r2SCAN+D3(BJ) predicts that a neutral Lu interstitial (Luᵢ) in Lu₂ZnO₄ [C2/m, no. 12] (28 atoms per supercell) has a total magnetic moment per cell of 1 μ_B and a maximum site-projected spin moment of 0.063 μ_B.

DFT (r2SCAN) predicts that CdBi₂ [I4₁22, no. 98] has an a of 8.948 Å and a unit-cell parameter c of 5.245 Å.

DFT (LDA) gives NiAlGe [F4̄3m, no. 216] (remark: doubtful: it includes the strain energy of another functional's geometry) a ΔHf of -0.48 eV/atom.

vdW-DF-C09 predicts that Sr₂SeBr₂ [R3̄m, no. 166] has a ΔHf of -2.44 eV/atom.

DFT (PBEsol) predicts that a neutral Pd vacancy in YPd4Sb2 [P42/mnm] (28-atom cell) has a density of states N(E) averaged over approximately EF ± 0.4 eV of 0.518 states/eV per atom.

hybrid DFT (HSE06) gives the EuTiO₃Cl (110) surface [C2/m, no. 12] (10.7 Å thick film) a maximum site-projected spin moment of 5.951 μ_B.

hybrid DFT (HSE06) predicts that the Sc₅TiIn₆ (001) surface [Immm, no. 71] (6.6 Å thick film) has a calculated band gap Eg of 0.00 eV.

r2SCAN+rVV10 gives the CaPb₂Te₃ (010) surface [Immm, no. 71] (12.8 Å thick film) a CBM depth below vacuum of 3.09 eV.

r2SCAN+SOC gives the Au₃InSb₂ (100) surface [I4/mmm, no. 139] (4.0 Å thick film) (remark: doubtful) a density of states N(E) averaged over approximately EF ± 0.2 eV of 0.507 states/eV per atom.

hybrid DFT (HSE06) gives Fe₂Si [P3̄m1, no. 164] a density of states N(E) averaged over approximately EF ± 0.4 eV of 0.393 states/eV per atom, a spin polarization around the Fermi energy of -28.79 % and a maximum site-projected spin moment of 3.001 μ_B.

hybrid DFT (HSE06) predicts that O-site S (S_{O}) (site 8 of 8) in MgZn₃W₄O₁₆ [P2, no. 3] (site fraction 1/32) has an a of 6.777 Å, a b-axis length of 5.870 Å, a unit-cell parameter c of 6.896 Å, an average distance from the dopant site to its nearest neighbor of 2.232 Å and a relative change in mean atomic volume of 3.713 %.

PET-OMat-S (machine-learned potential) gives Sn₇GeS₂Se₄Te₂ [I4mm, no. 107] a volume per atom of 28.5 Å^3/atom.

DFT (r2SCAN) predicts that Cs₂PdH₄ [P4₂/mnm, no. 136] (remark: doubtful) has a directional harmonic mean hole mass ⟨1/mh*⟩⁻¹ of 8.232 mₑ.

PET-OMAD-S (machine-learned potential) gives BaZrO₃ [R3̄c, no. 167] a volume per atom of 14.6 Å^3/atom. Experimentally, BaZrO3 (Pm-3m) has a volume of 14.73 Å³/atom (diffraction).

r2SCAN+D3(BJ) predicts that MgZnSe₂ [Pmn2₁, no. 31] has a calculated minimum vertical band gap of 2.438 eV.

DFT (r2SCAN) gives AgSn2Sb [R-3m] an a of 4.237 Å, a unit-cell parameter c of 20.25 Å, a crystallographic density Dx of 7.392 g/cm^3, an average nearest-neighbor distance of 2.934 Å and a shortest interatomic distance of 2.895 Å.